Calculated properties

ordered Sr$_{0.5}$Ca$_{0.5}$HfO$_3$ [No. 123] was studied in GGA-PBE (remark: without LO-TO splitting), where its maximum zone-center phonon frequency (no LO-TO splitting) equals 801 cm-1.
ordered Si$_{0.25}$Ge$_{0.75}$C [No. 215] (+3% (111) biaxial strain) was studied in GFN1-xTB (tight binding), where its calculated energy band gap equals 2.7 eV.
Ga5As3Sb2 [Cm] (-2.4% biaxial strain in the (001) plane) was studied in GGA-PBEsol, where its a equals 13.37 angstrom, its lattice parameter b equals 4.040 angstrom, its cell length c equals 10.13 angstrom, its mass per unit volume equals 5.614 g/cm3, its average nearest-neighbour interatomic distance equals 2.463 angstrom and its shortest Sb–neighbor distance in the first coordination shell equals 2.580 angstrom.
Within PET-OMAD-S (machine-learned potential), TaTi3Si4 [Pmmm] (-1.6% uniaxial strain along [100]) is found to have an E(ε) − E(0) of 1.292 meV per atom and a stress along the uniaxial loading direction (positive for tension) of -1.791 GPa.
MoS$_2$ (molybdenum disulphide) [No. 11] was studied in DFT-LDA, where its calculated energy band gap equals 0.0 eV.
Ag1 Au1 Ga2 [No. 225] was studied in GGA-PBE, where its ΔH$_f$ equals 0.0 eV atom⁻¹.
Within MACE-MPA-0 (machine-learned potential), Lu$_2$CdS$_4$ thiospinel is found to have a ΔH$_f$ of -1.7 eV atom⁻¹.
A sheet of ZrSSe was studied in HSE06@PBE (remark: doubtful), where its conduction band minimum below the vacuum level equals 4.7 eV.
BeZnSeTe [P3m1] was studied in r²SCAN, where its ΔH$_f$ equals -0.6 eV atom⁻¹.
Within PBE+D3, Li3Cd [Fm-3m] is found to have a cell volume per atom of 17 Å^3/atom.
Within GGA-PBEsol, O6 Sn1 Ti2 [No. 5] is found to have a Debye temperature (elastic) of 204.2 K.
Within GGA-PBE, ordered ZnSn$_{0.5}$Si$_{0.5}$O$_3$ [No. 146] (+2% (0001) biaxial strain) is found to have a cell volume per atom of 11 Å^3/atom.
Within MS2, Ge1 Pt6 Si2 [No. 157] (at 8 gigapascals) is found to have an average DOS within approximately ±0.2 eV of the Fermi level of 0.172 states/eV per atom.
Within DFT-LDA, Rb2GeSe3 [C2/m] (+3% biaxial strain in the (001) plane) (remark: doubtful) is found to have a direction-averaged hole mass m$_h$ (harmonic mean) of 1.913 m_0.
WC-type molybdenum mononitride [No. 187] (+1.6% (0001) biaxial strain) was studied in PET-MAD-S 1.6 (machine-learned potential), where its E(ε) − E(0) equals 7.702 meV per atom and its average in-plane stress (σ$_{xx}$ + σ$_{yy}$)/2 (tensile > 0) equals 7.569 GPa.
Bi1 Cl6 K2 Li1 [No. 123] was studied in DFT-LDA, where its ΔH$_f$ equals -1.6 eV atom⁻¹.
Within PET-OMat-S (machine-learned potential), ordered Ga$_{0.75}$Al$_{0.25}$ [No. 139] (at 8 gigapascals) is found to have a lowest zone-center optical phonon frequency (negative if imaginary) of 95.24 cm-1.
Within r2SCAN+rVV10, As3 B2 In1 [No. 42] is found to have an average DOS within approximately ±0.2 eV of the Fermi level of 0.072 states/eV per atom.
Within PBE+U, Cs3 F9 V2 [No. 194] is found to have a ΔH$_f$ of -3.2 eV atom⁻¹.
In4B4As3Sb5 [Pmm2] was studied in r²SCAN, where its cell volume per atom equals 24 Å^3/atom.
Within GGA-PBEsol, ordered Cd$_{0.25}$Mg$_{0.75}$Se$_{0.25}$Te$_{0.75}$ [No. 123] (remark: doubtful) is found to have an average DOS within approximately ±0.2 eV of the Fermi level of 0.085 states/eV per atom.
Within PET-OMat-S+D3(BJ) (machine-learned potential), Nb1 O8 Ti2 V1 [No. 8] is found to have a cell volume per atom of 13 Å^3/atom.
Measurements on BaO (Fm-3m) find a smallest direct gap of 3.98 eV (NaCl type, single crystal, 2 K, direct gap at X point). Within r²SCAN, rock-salt barium oxide is found to have a calculated E$_g$^dir of 2.387 eV.
Fe2 O6 Sr1 Zr1 [No. 123] was studied in r²SCAN, where its magnetization M equals 0.5 μ_B/atom.
Within rigid-ion Morse (force field), ordered Ba$_{0.5}$Sr$_{0.5}$ZrO$_3$ [No. 123] ((001)-plane biaxial strain: +3.6%, cell clamped out of plane) is found to have an E(ε) − E(0) of 47.22 meV per atom and an average in-plane stress (σ$_{xx}$ + σ$_{yy}$)/2 (tensile > 0) of 12.90 GPa.
Within DFT-LDA, ordered KCaAs$_{0.5}$P$_{0.5}$ [No. 99] is found to have a lowest zone-center optical phonon frequency (negative if imaginary) of 48.59 cm-1.
Within SevenNet-0 (machine-learned potential), Ni1 Pd2 Pt1 Si4 [No. 6] is found to have a ΔH$_f$ of -0.6 eV atom⁻¹.
Within DFT-LDA, ordered Sn$_{0.5}$Ge$_{0.5}$O$_2$ [No. 31] is found to have an effective mass of electrons of 0.19 m_0.
ordered SbTe$_{0.5}$Se$_{0.5}$ [No. 156] was studied in rVV10, where its a equals 4.292 angstrom, its cell length c equals 23.64 angstrom, its mass per unit volume equals 5.946 g/cm3 and its average nearest-neighbour interatomic distance equals 3.003 angstrom.
Measurements on SrSe (Fm-3m) find a volume of 30.23 Å³/atom (diffraction). Within r²SCAN, SrSe [Fm-3m] is found to have a cell volume per atom of 31 Å^3/atom.
Within HSE, Li3CaMnAs3 [R-3] is found to have a calculated energy band gap of 0.2 eV.
ordered Cd$_{0.75}$Zn$_{0.25}$S$_{0.25}$Se$_{0.75}$ [No. 6] was studied in AM05 (remark: doubtful: it includes the strain energy of another functional's geometry), where its ΔH$_f$ equals -0.6 eV atom⁻¹.